{"formula": "Hf2TiN", "sg": "Immm", "case": "(100) surface, 11.3 Å film", "xc": "r²SCAN", "D(E) averaged from about 0.2 eV below to about 0.2 eV above EF [states/eV per atom]": 0.836}
{"formula": "In5P3Sb2", "sg": "C2", "case": "neutral In vacancy (site 2 of 3), 30-atom cell", "xc": "r²SCAN", "average outward movement of the atoms coordinating the defect site [Å]": -0.405, "greatest distance moved by any host atom [Å]": 0.764}
{"formula": "UHg2", "sg": "P6/mmm", "case": "(10-10) surface, 4.4 Å film", "xc": "PBEsol+SOC", "computed band gap [eV]": 0.00}
{"formula": "TiFe2Ga", "sg": "Fm-3m", "xc": "r²SCAN", "remark": "doubtful", "net magnetic moment μ [μB/atom]": 0.93}
{"formula": "Ba3SiO5", "sg": "I4/mcm", "expt.": "a = 7.302, c = 11.218 Å (diffraction)", "xc": "r²SCAN", "cell length a [Å]": 7.299, "unit-cell edge length c [Å]": 11.27}
{"formula": "SrPtAs", "sg": "I41md", "xc": "r²SCAN+rVV10+SOC", "D(E) averaged from about 0.2 eV below to about 0.2 eV above EF [states/eV per atom]": 0.389}
{"formula": "Sc3NiZn2", "sg": "C2/m", "case": "Pd substituting for Ni, 1 in 4", "xc": "PET-OMat-S (machine-learned potential)", "substitution energy [eV]": -0.83}
{"formula": "La2Ni2GeAs", "sg": "P-6m2", "case": "substitutional silicon on the germanium site (SiGe), 1 in 4", "xc": "GGA-PBEsol", "substitution energy [eV]": 0.00}
{"formula": "Sr2YS3", "sg": "P-3m1", "xc": "r²SCAN", "ΔEf [eV/atom]": -2.40}
{"formula": "Ag2In2SiSe6", "sg": "Cc", "expt.": "a = 12.668, b = 7.457, c = 12.613 Å (on the paper's own axes)", "xc": "r²SCAN", "cell length a [Å]": 12.81, "b-axis lattice constant [Å]": 7.534, "unit-cell edge length c [Å]": 12.75}
{"formula": "Co2ZnGe", "sg": "P4/mmm", "xc": "HSE", "D(E) averaged from about 0.4 eV below to about 0.4 eV above EF [states/eV per atom]": 0.368}
{"formula": "NiCuSb2", "sg": "P-3m1", "case": "(10-10) surface, 14.0 Å film", "xc": "r²SCAN", "mean nearest-neighbor separation [Å]": 2.541, "film thickness measured between the outermost atomic centers [Å]": 12.58, "minimum distance between any two atoms [Å]": 2.487}
{"formula": "NiAlSn", "sg": "F-43m", "xc": "r²SCAN", "cell length a [Å]": 5.893}
{"formula": "FePdPt3", "sg": "P-1", "xc": "PET-OMat-S (machine-learned potential)", "bulk elastic modulus [GPa]": 160}
{"formula": "Rh3Te8", "sg": "R-3", "xc": "AM05", "D(E) averaged from about 0.4 eV below to about 0.4 eV above EF [states/eV per atom]": 0.360}
{"formula": "Sc3Cu2Ga9", "sg": "Immm", "case": "neutral Cu vacancy, 42-atom cell", "xc": "r²SCAN", "average outward movement of the atoms coordinating the defect site [Å]": -0.066, "greatest distance moved by any host atom [Å]": 0.280}
{"formula": "Re2SSeTe2", "sg": "P-1", "xc": "LDA", "hole eff. mass (directional harmonic avg.) [mₑ]": 0.527}
{"formula": "SrB2C2", "case": "(100) surface slab, about 8 Å thick ({110} on the underlying tetragonal axes), with Al for the outermost B", "xc": "r²SCAN", "D(E) averaged from about 0.2 eV below to about 0.2 eV above EF [states/eV per atom]": 0.201}
{"formula": "calcium hexafluorotitanate", "sg": "C2/m", "case": "(100) slab, 4.1 Å film", "xc": "r²SCAN", "surface energy σ [J m⁻²]": 0.39}
{"formula": "Bi4Sb2S2Te7", "sg": "P1", "case": "2D sheet, 2 layers", "xc": "rVV10", "computed band gap [eV]": 0.42}
{"formula": "BaZrO3", "sg": "Imma", "case": "Ta substituting for Zr, 1 in 8", "xc": "r²SCAN", "remark": "doubtful", "total spin magnetic moment of the cell [μ_B]": 0.258, "largest local magnetic moment (spin contribution) [μ_B]": 0.040}
{"formula": "CaAuAs", "sg": "P-6m2", "case": "(11-20) slab, 6.5 Å film", "xc": "HSE12s", "remark": "doubtful: it includes the strain energy of another functional's geometry", "surface energy σ [J m⁻²]": 0.81}
{"formula": "Ti2Ir2SiGe", "sg": "Pmn21", "xc": "r²SCAN", "V/N [Å^3/atom]": 14.9}
{"formula": "La8As3PSe4", "sg": "R-3m", "xc": "BEEF-vdW", "D(E) averaged from about 0.4 eV below to about 0.4 eV above EF [states/eV per atom]": 0.523}
{"formula": "Cs4RhO4", "sg": "C2/m", "case": "N substituting for O, 1 in 16", "xc": "HSE", "computed max. energy gap near EF [eV]": 1.659, "computed ε(lowest unoccupied) − ε(highest occupied) [eV]": 1.659, "total spin magnetic moment of the cell [μ_B]": 9, "largest local magnetic moment (spin contribution) [μ_B]": 1.540}
{"formula": "δ-Pd2Al3", "case": "substitutional silver on the palladium site (AgPd), 8.33% Ag", "xc": "r²SCAN", "D(E) averaged from about 0.4 eV below to about 0.4 eV above EF [states/eV per atom]": 0.221}
{"formula": "In8N3As5", "sg": "I-4m2", "case": "substitutional tellurium on the arsenic site (TeAs) (site 2 of 2), 1 in 10", "xc": "HSE", "D(E) averaged from about 0.4 eV below to about 0.4 eV above EF [states/eV per atom]": 0.075}
{"formula": "HfTi2TaS2Te5Se", "sg": "Pm", "xc": "LDA", "D(E) averaged from about 0.4 eV below to about 0.4 eV above EF [states/eV per atom]": 0.494}
{"formula": "Mg3Cd2Zn3O8", "sg": "Pm", "case": "substitutional lithium on the zinc site (LiZn) (site 3 of 3), 1 in 6", "xc": "GGA-PBEsol", "substitution energy [eV]": 1.06}
{"formula": "AgIn8", "sg": "I4/mmm", "case": "(100) slab, 4.9 Å film", "xc": "LDA", "remark": "doubtful", "D(E) averaged from about 0.2 eV below to about 0.2 eV above EF [states/eV per atom]": 0.758}
{"formula": "Mg3PtPd2", "sg": "P4/mmm", "case": "(110) slab, 12.7 Å film", "xc": "r²SCAN", "vacuum work function [eV]": 4.08}
{"formula": "cubic K2LiAlH6", "case": "substitutional cobalt on the lithium site (CoLi), 1 in 4", "xc": "mBJ", "total spin magnetic moment of the cell [μ_B]": 2, "largest local magnetic moment (spin contribution) [μ_B]": 1.861}